First-principles data

According to PBEsol, A-La2O3 has a volume of 16.0 Å^3/atom. Experiment gives La2O3 (Ia-3) a volume of 18.62 Å³/atom (diffraction).
According to PET-OMAD-S (machine-learned potential), Pb2SnMgTe4 [P-1] has a volume of 30.9 Å^3/atom.
At the r2SCAN level, SiGe3O8 [P-4] shows a volume of 15.7 Å^3/atom.
According to r²SCAN+D3(BJ), HfZrVS6 [R3, rhombohedral] has a volume of 20.9 Å^3/atom.
At the r2SCAN level, Ga6Al4AsN3P6 [C2, monoclinic] shows a volume of 17.2 Å^3/atom.
According to r²SCAN+rVV10, LaNiSb [P63/mmc, hexagonal] has a volume of 23.5 Å^3/atom.
According to r2SCAN, Pt6Ga8Si [R-3, rhombohedral] has a volume of 16.3 Å^3/atom.
At the PBEsol level, CeRh2B2C [I4/mmm] shows a volume of 12.3 Å^3/atom. In experiments on it, the volume is 12.52 Å³/atom (diffraction).
At the PET-OMAD-S (machine-learned potential) level, HfTa2N [P4/nmm, tetragonal] shows a volume of 14.8 Å^3/atom.
At the PET-OMat-S+D3(BJ) (machine-learned potential) level, Rb2KCoH6 [Fm-3m, cubic] shows a volume of 14.2 Å^3/atom.
According to r2SCAN, Ni5Si [Cmmm, orthorhombic] (remark: doubtful) has a volume of 10.4 Å^3/atom.
According to CHGNet 0.3.0 (machine-learned potential), RbCaCl3 [I4/mcm, tetragonal] has a volume of 31.3 Å^3/atom.
According to r²SCAN+rVV10, MoOI4 [I4/m] has a volume of 30.5 Å^3/atom.
At the PET-OMAD-S (machine-learned potential) level, IrAl2 [P-62m, hexagonal] shows a volume of 14.3 Å^3/atom.
At the PBEsol level, CaY5Ag3 [Amm2, orthorhombic] shows a volume of 26.6 Å^3/atom.
According to r2SCAN, V10Co [C2/m] has a volume of 12.9 Å^3/atom.
According to r²SCAN+rVV10, As [P21/c, monoclinic] has a volume of 23.6 Å^3/atom. In the lab, As (R-3m) shows a volume of 21.30 Å³/atom (4 K, diffraction).
According to r2SCAN, MgCd3Cu6Ga2 [P3m1, trigonal] has a volume of 14.7 Å^3/atom.
At the MACE-MPA-0 (machine-learned potential) level, Pt2CoNi3Cu6 [Cm, monoclinic] shows a volume of 12.4 Å^3/atom.
At the PBEsol level, CsPbInBr5Cl [P1, triclinic] shows a volume of 40.3 Å^3/atom.
At the r2SCAN level, Au2GeSb [R-3m] shows a volume of 21.1 Å^3/atom.
According to HSE06, AlYO3 [C2/m] has a volume of 12.4 Å^3/atom. In the lab, AlYO3 (P63/mmc) shows a volume of 12.34 Å³/atom (diffraction).
According to PET-OMat-S (machine-learned potential), CdZn3S3Te [Imm2, orthorhombic] has a volume of 23.9 Å^3/atom.
At the PBEsol level, eta-Ta2N3 [Pnma, orthorhombic] shows a volume of 9.8 Å^3/atom.